Calculated properties

[PBEsol] MgSc2B6 in P6/mmm: atomic volume = 9.7 Å³ per atom
[CAM-B3LYP] AlN in F-43m, Zr substituting for Al, 1 in 27 (remark: doubtful): net μ_spin per cell = 0.250 μ_B, highest spin moment of any atom = 0.058 μ_B
[r2SCAN+SOC] PdZrWSe6, As_Se (site 4 of 6) in a sheet, site fraction 1/18: near-Fermi-level density of states (DOS, window half-width ≈ 0.4 eV) = 0.260 states/eV per atom
[HSE06] Ni2AgAl3 in P4/mmm: stiffness matrix element C33 = 144.4 GPa, stiffness matrix element C44 = 77.71 GPa, ν_VRH = 0.311, polycrystalline longitudinal sound velocity = 5.747 km/s, vt (polycrystal) = 3.007 km/s, ΘD (elastic) = 422.6 K
[mBEEF] PbSn3S4 in Pm, Br_S (site 3 of 4), site fraction 1/16 (remark: doubtful: it includes the strain energy of another functional's geometry): energy of substitution = 0.45 eV
[optPBE-vdW] manganese selenide in Pmm2, Ag_Mn (7-fold site), site fraction 1/12 (remark: doubtful: the moment doesn't fit the electron count, so bands are partly filled on this k-mesh): net μ_spin per cell = 4.403 μ_B, highest spin moment of any atom = 4.020 μ_B
[PBEsol] InAsSnS in R3m: near-Fermi-level density of states (DOS, window half-width ≈ 0.4 eV) = 0.138 states/eV per atom
[HISS] TlGeSbBr6 (11-20) surface in P312, 10.7 Å thick film: ionization potential = 7.04 eV
[PET-OMat-S (machine-learned potential)] ordered Ga0.2Al0.8P0.4As0.6 in Imm2: atomic volume = 22.4 Å³ per atom
[HSEsol] Pt2Cu5Ge (100) surface in Pbam, 13.1 Å thick film (remark: doubtful: it includes the strain energy of another functional's geometry): γ_surf = 1.79 J m⁻²
[optB86b-vdW] BaTl2Cr2O8 in R-3m, neutral Ba_i, relative to the pure elements, supercell of 26 atoms (remark: doubtful: it includes the strain energy of another functional's geometry): E_f = -0.22 eV
[PET-OMat-S (machine-learned potential)] SrCo2Sb2 in I4/mmm: E_form = -0.35 eV/atom
[HSE12] SrMg2F6 (10-11) surface in P-31m, 13.6 Å thick film: ionization potential = 10.07 eV
[optB88-vdW] HfTiSi in Pnma: near-Fermi-level density of states (DOS, window half-width ≈ 0.4 eV) = 0.944 states/eV per atom
[BLYP] MnIr4 (001) surface in I4/m, 7.6 Å thick film (remark: not the ground state): net spin moment = 0.60 μ_B/atom
[r2SCAN] palladium tetrafluoride (100) surface in Fdd2, 11.5 Å thick film: E_vac − E_CBM = 8.78 eV
[HSE06] Ti2SiMoC4 in P3m1, Sb_Si (site 1 of 2), site fraction 1/6: energy of substitution = 2.06 eV
[PBEsol] NbNi2 in I4/mmm, neutral V_Ni, simulation box of 27 atoms: near-Fermi-level density of states (DOS, window half-width ≈ 0.4 eV) = 0.668 states/eV per atom
[PBEsol] Tl4ZrTe4 (110) surface in C2/m, 4.0 Å thick film: E_vac − E_CBM = 4.07 eV
[PBEsol] TiMnIrGe in F-43m, (110) surface, 6.3 Å film: net spin moment = 0.44 μ_B/atom
[HSE06] ScPt2In, (110) film, about 9 Å thick, with Ga for the outermost In: near-Fermi-level density of states (DOS, window half-width ≈ 0.2 eV) = 0.307 states/eV per atom
[r2SCAN] Zr3Ni4Ge2Si2 in Immm: E_form = -0.87 eV/atom
[r2SCAN] MoSSe, P_S in a sheet, site fraction 1/12: calculated largest energy gap near the Fermi level = 1.009 eV, calculated E_gap (HOMO-LUMO) = 0.353 eV
[r2SCAN+SOC] FeB-type titanium monosilicide, Pt_Si, site fraction 1/16 (remark: doubtful: it includes the strain energy of another functional's geometry): energy of substitution = 0.33 eV
[r2SCAN] Cd7Se6Te in I-4m2, As_Se (site 2 of 3), site fraction 1/12 (remark: doubtful): net μ_spin per cell = 0.402 μ_B, highest spin moment of any atom = 0.164 μ_B
[PET-MAD-S 1.6 (machine-learned potential)] YCu6Ge2 in P4/mmm, neutral B interstitial, 36-atom cell, from the pure elements: E_f = 1.42 eV
[HSE06] RbCrVCl6 in P312, (11-20) surface, 6.2 Å film: γ_surf = 0.19 J m⁻²
[r2SCAN] CaAl4 (100) surface in I4/mmm, 4.3 Å thick film: γ_surf = 0.94 J m⁻²
[HSE06] Y3Ni2Zn in P4/mmm, (101) surface, 9.7 Å film: work function Φ = 3.43 eV
[HSE06] HfTa3Si2 in Fmm2: near-Fermi-level density of states (DOS, window half-width ≈ 0.4 eV) = 0.401 states/eV per atom
[PBEsol] Nb7Mo in I4/mmm: stiffness matrix element C33 = 279.8 GPa, stiffness matrix element C44 = 15.34 GPa, ν_VRH = 0.435
[r2SCAN] Ag5SbS4 in Cmc2_1, Mg_Sb, site fraction 1/4: calculated largest energy gap near the Fermi level = 0.932 eV, calculated E_gap (HOMO-LUMO) = 0.000 eV; vs experiment: undoped Ag5SbS4 (stephanite, Cmc21): band gap = 1.62 eV (powder, diffuse reflectance spectroscopy)